How well do first-principles methods describe Ca3Mn2O7 (Cmcm)?

Volume. Measurements give 11.21 Å³/atom (diffraction). Calculations give 11.4 Å³/atom with MACE-MPA-0+D3(BJ) (machine-learned potential), 11.38 Å³/atom with PBE, 10.96 Å³/atom with PBEsol, 11.68 Å³/atom with MACE-MPA-0 (machine-learned potential) and 11.06 Å³/atom with r²SCAN+U.